Calculated properties

According to PBEsol, a neutral V_{N} center (site 1 of 2) in beta-silicon nitride (P6₃/m) (supercell size: 42 atoms, chemical potential limit: Si-rich) has a ΔE_f of 3.6 eV.
At the r²SCAN level, D022 vanadium trialuminide(100) surface (film 3.8 angstroms in thickness) (remark: doubtful: it includes the strain energy of another functional's geometry) shows a specific surface energy of 2.0 J m-2.
According to optB88-vdW, a neutral V_{Te} center in NiTeSe (P3m1) (27-atom cell, μ_i = μ_i(pure element)) (remark: doubtful: it includes the strain energy of another functional's geometry) has a ΔE_f of 1.1 eV.
At the PBEsol level, FeCoPt₂(110) surface (Pmmm) (film 8.7 angstroms in thickness) shows a DOS near E_F (about ±0.2 eV) of 0.987 states/eV per atom, a near-E_F spin polarization of -57.54 % and a maximum atom-resolved spin moment of 3.013 μ_B.
At the PBEsol level, K₄Sn₅Si₇P₁₂ (Pm) shows an orientationally averaged effective hole mass (harmonic average) of 3.144 mₑ.
When Li2CO3 (C2/c) is measured, a = 8.345, b = 4.975, c = 6.16 Å (4 K, neutron powder diffraction, on the paper's own axes) and the density is 2.11 g/cm³ (273 K). At the PBE level, zabuyelite (lithium carbonate) (C2/c) shows an a-axis lattice constant of 8.373 Å, a b of 5.016 Å, a lattice parameter c of 6.320 Å, a volumetric mass density of 2.025 g cm⁻³, a mean nearest-neighbour distance of 1.500 Å and an angle β between the conventional lattice vectors a and c of 114.1 degrees.
According to optB88-vdW, the (001) surface of rock-salt PbSe (Fm-3m) (12.4 Å film) has a specific surface energy of 0.3 J m-2.
At the rev-vdW-DF2 level, SnGe₃Se₂S₂ (Pm) shows an a-axis lattice constant of 4.323 Å, a b of 3.874 Å, a lattice parameter c of 10.99 Å, a volumetric mass density of 5.040 g cm⁻³, a mean nearest-neighbour distance of 2.510 Å and an average distance between Se and its 3 nearest neighbours of 2.649 Å.